DFT results

formula	symmetry	system	theory	result	experiment
Ge2Si3	R3m	biaxially strained by +2.4% in the (0001) plane, cell otherwise fixed	PBE	calculated direct gap E_g,dir 0.474 eV	-
B4 zinc oxide	-	-	r2SCAN	lattice parameter along the a axis 3.238 Å; lattice constant c 5.231 Å; calculated density 5.689 g cm⁻³; average nearest-neighbor distance 1.975 Å	a = 3.25, c = 5.206 Å (wurtzite, powder, biosynthesised at pH 12, crystallite size about 15 nm, X-ray diffraction), density = 5.606 g/cm³ (zincite)
Cu3Bi2PS6	P-3m1	-	SevenNet-l3i5 (machine-learned potential)	volume per atom 18.3 Å³/atom	-
silver	Im-3m	-	PBE	volume per atom 18.0 Å³/atom	Ag (Fm-3m): volume = 16.87 Å³/atom (diffraction)